Simulation summary

Crystal & Symmetry & Case & experiment & Functional & Atomic volume [Å^3/atom] \\
\hline
hcp Fe & P63/mmc & +1.5% biaxial strain in the (0001) plane & unstrained Fe (Im-3m): volume = 11.84 Å³/atom (diffraction) & r2SCAN+rVV10 & 10.0 \\
Ti2WMoAl12 & I4/mmm & - & - & PET-MAD-S 1.6 (machine-learned potential) & 15.1 \\
AlB$_5$N$_5$P & No. 8 & - & - & r2SCAN+rVV10 & 12.0 \\
K2SeO & P63mc & - & - & DFT-PBE & 27.0 \\
Li$_2$O$_6$TiW & No. 146 & at a pressure of 6 GPa & - & DFT-PBEsol & 9.9 \\
In3AuSn & Cm & -1.2% biaxial strain in the (001) plane & - & DFT-PBEsol & 23.8 \\
8H-zinc monosulfide & - & -0.5% (10-10) biaxial strain & unstrained ZnS (8-layer polytype, P63mc): volume = 19.71 Å³/atom (diffraction) & DFT-PBEsol & 19.1 \\
Au$_4$P$_4$PbSi & No. 38 & - & - & PET-OMat-S (machine-learned potential) & 20.8 \\
TiV2NbO8 & Pmmm & - & - & DFT-PBE & 10.7 \\
ordered Mg$_3$Sb$_{1.5}$As$_{0.5}$ & No. 166 & - & - & DFT-PBEsol & 27.3 \\
KS$_2$Y & No. 166 & at a pressure of 1 GPa & KS2Y (R-3m) at ambient pressure: volume = 25.54 Å³/atom (293 K, diffraction) & CHGNet 0.3.0+D3(BJ) (machine-learned potential) & 24.7 \\
copper aluminium ditelluride & No. 38 & - & - & r2SCAN+D3(BJ)-ATM & 25.2 \\
Mo$_2$NbW$_3$ & No. 38 & - & - & DFT-PBEsol & 15.8 \\
ordered PbS$_{0.5}$Te$_{0.5}$ & No. 123 & - & - & DFT-PBEsol & 29.9 \\
Co$_2$NiSi$_6$ & No. 164 & - & - & SevenNet-0 (machine-learned potential) & 13.0 \\
SnGeSe2 & Pmn21 & - & - & rev-vdW-DF2 & 25.3 \\
delta-vanadium(III) nitride & - & - & volume = 8.79 Å³/atom (diffraction) & MS2 & 8.7 \\
Ba$_2$ClP & No. 166 & - & volume = 35.15 Å³/atom (diffraction) & PET-OMat-S (machine-learned potential) & 36.4 \\
PdSe & P63mc & - & PdSe (P42/mbc): volume = 19.50 Å³/atom (153 K, diffraction) & DFT-PBEsol & 21.3 \\
Ti2CGe MAX phase & P63/mmc & +3% uniaxial strain along [0001] & - & DFT-r2SCAN & 13.5 \\
BiCa$_2$O$_6$Ta & No. 123 & - & - & DFT-PBE & 15.3 \\
ordered Zr$_{0.5}$Ti$_{0.5}$O$_2$ & No. 115 & at a pressure of 20 GPa & - & PET-OMAD-S+D3(BJ) (machine-learned potential) & 9.3 \\
columbite-type tin(IV) oxide & - & - & SnO2 (P42/mnm): volume = 11.92 Å³/atom (diffraction) & DFT-PBEsol & 12.0 \\
V3Mn & Cmmm & +1.2% uniaxial strain along [001] & - & PET-OMAD-S (machine-learned potential) & 12.2 \\
beta-brass (CuZn) & No. 221 & - & volume = 12.77 Å³/atom (diffraction) & SevenNet-l3i5 (machine-learned potential) & 13.0 \\
NiPt$_2$Ru & No. 123 & uniaxial strain ∥ [110]: -3.6% & - & DFT-PBE & 13.8 \\
LaN$_2$Y & No. 187 & at a pressure of 5 GPa & - & MACE-MPA-0 (machine-learned potential) & 18.6 \\
NiSeTe & No. 156 & uniaxial strain ∥ [0001]: +2% & - & PET-OMat-S (machine-learned potential) & 20.7 \\
ordered Cs$_{0.5}$K$_{0.5}$Cl & No. 166 & - & - & DFT-r2SCAN & 36.6 \\
ordered Sn$_{0.1}$Si$_{0.4}$Ge$_{0.5}$ & No. 82 & uniaxial strain ∥ [001]: -1% & - & DFT-PBEsol & 22.5 \\
Al$_2$Co$_3$Ir$_3$ & No. 187 & - & - & SevenNet-l3i5 (machine-learned potential) & 13.0 \\
GaAlP2 & R3m & - & - & DFT-PBEsol & 20.3 \\